Computed values

formula  symmetry  system  functional  remark  result  measured
2H-MoTe$_{2}$  #194  -  LDA  without LO-TO splitting  ω$_{max}$(Γ) 296 cm⁻¹  highest zone-centre phonon = 290 cm⁻¹ (micro-Raman)
SrCaAl4O8  Pm  -  HSE06  -  average volume per atom 10.7 Å^3/atom  -
CeNiO$_{3}$  #167  -  PBEsol  not the ground state; doubtful; without LO-TO splitting  ω$_{max}$(Γ) 567 cm⁻¹  -
InGa$_{3}$P$_{2}$Sb$_{2}$  #6  under uniaxial strain of -1.5% in the [100] direction  SevenNet-l3i5 (machine-learned potential)  -  minimum optical phonon frequency ω$_{min}$ at the Γ point (imaginary modes negative) 38.81 cm⁻¹  -
TiNb$_{5}$  #12  -  r²SCAN  -  minimum optical phonon frequency ω$_{min}$ at the Γ point (imaginary modes negative) 107.2 cm⁻¹  -
LiFeO6Cl  P312  -  r²SCAN+rVV10  -  harmonic average of the effective mass of holes over crystal directions 1.427 m_e; highest spin magnetic moment among all atomic sites 1.655 μB  -
CuGa$_{2}$AsSe$_{2}$  #119  -  HSE06  -  calculated smallest valence-to-conduction band gap at the same k-point 0.950 eV  -
Rb$_{4}$H$_{3}$Cl  #221  -  r²SCAN0  doubtful: it includes the strain energy of another functional's geometry  E$_{mix}$ (ref. RbCl and RbH, both Fm-3m) 25.67 meV/atom  -
Mg4ScAg  P4/mmm  -  SCAN+rVV10  -  density of states within about 0.2 eV of the Fermi energy 0.631 states/eV per atom  -
Ge$_{7}$Si$_{3}$  #160  -  r²SCAN  without LO-TO splitting  ω$_{max}$(Γ) 473 cm⁻¹  -
Cd4S2SeTe  Amm2  -  Stillinger-Weber (force field)  -  bulk modulus 54 GPa  -
InBiTe$_{2}$  #160  -  LDA  -  elastic stiffness constant C$_{44}$ 22.64 GPa; Voigt-Reuss-Hill Poisson ratio ν$_{VRH}$ 0.287; longitudinal sound speed in the polycrystalline material 2.772 km/s; polycrystalline shear wave velocity 1.514 km/s; Debye temperature from elastic constants 157.8 K  -